Computed values

Al₈Cu₂RhTi in P422 / SevenNet-0 (machine-learned potential) (remark: doubtful: it relaxed to a cell whose proportions differ from the given one's by over 8%) / c44: 13.46 GPa / ν (Hill average): 0.449 / speed of sound (longitudinal, polycrystalline): 5.172 km/s / aggregate shear-wave velocity VS: 1.577 km/s / Debye temperature (elastic): 213.9 K
B1 FNa / GW (G0W0 from PBE) / calculated Eg (direct): 10.36 eV; vs measured: band gap 11.5 eV
pyrite-type HInO₂, started as Pa-3 / HSE06@PBE / calculated Eg (direct): 3.491 eV; vs measured: HInO2 (Pmn21): optical gap 3.7 eV (at an unstated temperature, by diffuse reflectance, on a powder)
C, sheet, +4.8% uniaxial strain in its plane, at right angles to a shortest lattice vector, other dimensions held / PBEsol / softest optical mode frequency at q = 0 (negative if unstable): 873.8 cm^-1
S₂W, isolated sheet, on the lattice of WSe2 / LAK / calculated Eg (direct): 1.438 eV
CaH₂ in Fm3̄m, at 3 GPa / vdW-DF-C09 / softest optical mode frequency at q = 0 (negative if unstable): 756.6 cm^-1
CoMo₃ in Cmmm / SevenNet-l3i5 (machine-learned potential) / bulk elastic modulus: 256 GPa
CrNb₃O₈ in Immm / SevenNet-l3i5 (machine-learned potential) / bulk elastic modulus: 180 GPa
Fe₂Mn in Fmmm, -4.5% biaxial strain in the (001) plane / PET-OMat-S (machine-learned potential) / strain energy: 56.57 meV per atom / half-trace of the in-plane stress tensor (compression negative): -18.95 GPa
NbW in Cmmm, +0.75% uniaxial strain along [010] / optB88-vdW (remark: without LO-TO splitting) / highest phonon wavenumber at q = 0 (without LO–TO splitting): 226 cm^-1
Al₂GeO₇Si in Cm / rigid-ion Morse (force field) / mean atomic volume: 10 A^3/atom
GaAlSb2 in R3m, +1.2% biaxial strain in the (0001) plane / PBEsol / mean atomic volume: 29 A^3/atom